L11 NiCu, biaxial ε_∥ = -2.4%, (0001) plane
functional: r2SCAN meta-GGA
Fermi-surface average of v_F: 4.024 10⁵ m/s

B2 PdCu (Pm-3m), at 3 GPa
functional: r2SCAN meta-GGA
Fermi-surface average of v_F: 4.362 10⁵ m/s

InBi (No. 59), biaxial ε_∥ = -2%, (001) plane
functional: r2SCAN+D4
remark: doubtful
Fermi-surface average of v_F: 11.01 10⁵ m/s

Fe3Co (Pm-3m), on the lattice of Fe3Pt
functional: revPBE
remark: doubtful
Fermi-surface average of v_F: 2.254 10⁵ m/s

AuInSe2 (P3m1)
functional: DFT (PBE)
remark: doubtful
Fermi-surface average of v_F: 3.274 10⁵ m/s

CaCuOS (Pmmm), at 5 GPa
functional: DFT (PBEsol)
Fermi-surface average of v_F: 6.350 10⁵ m/s

TiMoN2 (No. 164)
functional: r2SCAN+rVV10
Fermi-surface average of v_F: 3.698 10⁵ m/s

InGaBi2 (No. 123), biaxial ε_∥ = +4.5%, (001) plane
functional: DFT (PBE)
remark: doubtful
Fermi-surface average of v_F: 9.158 10⁵ m/s

In (No. 221)
functional: DFT-LDA
remark: doubtful
Fermi-surface average of v_F: 14.02 10⁵ m/s

TiS2 (No. 164), biaxial ε_∥ = +1.5%, (0001) plane
functional: DFT-LDA
Fermi-surface average of v_F: 3.372 10⁵ m/s
strain energy: 4.238 meV/atom
⟨σ_∥⟩ (tension positive): 2.613 GPa

FeCo2Ni (No. 123), lattice fixed to that of FePt2Ni
functional: DFT (PBE)
Fermi-surface average of v_F: 2.797 10⁵ m/s
DOS spin polarization near E_F: -73.60 %
largest single-site spin moment (m_max): 2.983 Bohr magnetons

CaPd (No. 221), lattice fixed to that of CaHg
functional: DFT (PBEsol)
remark: doubtful
Fermi-surface average of v_F: 6.647 10⁵ m/s

IrRh2Al (P4/mmm)
functional: DFT-LDA
Fermi-surface average of v_F: 3.668 10⁵ m/s

Ga2NSb (No. 156)
functional: DFT (PBE)
remark: doubtful
Fermi-surface average of v_F: 4.697 10⁵ m/s

RuPt2Ni (P4/mmm), -3.6% uniaxial strain along [110], other dimensions held
functional: DFT (PBEsol)
remark: doubtful
Fermi-surface average of v_F: 2.877 10⁵ m/s

hexagonal close-packed Ti
functional: DFT (PBE)
remark: doubtful
Fermi-surface average of v_F: 2.524 10⁵ m/s

B2 AuZn (No. 221)
functional: r2SCAN meta-GGA
remark: doubtful
Fermi-surface average of v_F: 15.89 10⁵ m/s

BiI (No. 221)
functional: SCAN
Fermi-surface average of v_F: 8.068 10⁵ m/s

In3Sn (No. 12)
functional: r2SCAN meta-GGA
Fermi-surface average of v_F: 10.64 10⁵ m/s

ZrSeTe (No. 160)
functional: WC
Fermi-surface average of v_F: 2.261 10⁵ m/s

HfN (No. 216)
functional: r2SCAN meta-GGA
remark: doubtful
Fermi-surface average of v_F: 7.712 10⁵ m/s

CoAl3 (Pm-3m), +3% uniaxial strain along [111]
functional: DFT (PBEsol)
remark: doubtful
Fermi-surface average of v_F: 5.417 10⁵ m/s
applied uniaxial stress (σ > 0 for tension): 4.519 GPa

AgIn (No. 123), biaxial ε_∥ = +3.6%, (001) plane
functional: revPBE+D3(BJ)
remark: doubtful
Fermi-surface average of v_F: 11.23 10⁵ m/s
strain energy: 13.43 meV/atom

full-Heusler TiCo2Sn
functional: DFT (PBE)
Fermi-surface average of v_F: 3.305 10⁵ m/s
largest single-site spin moment (m_max): 1.053 Bohr magnetons
lab value: ordered moment 1.03 μB (for Co, Moment per Co)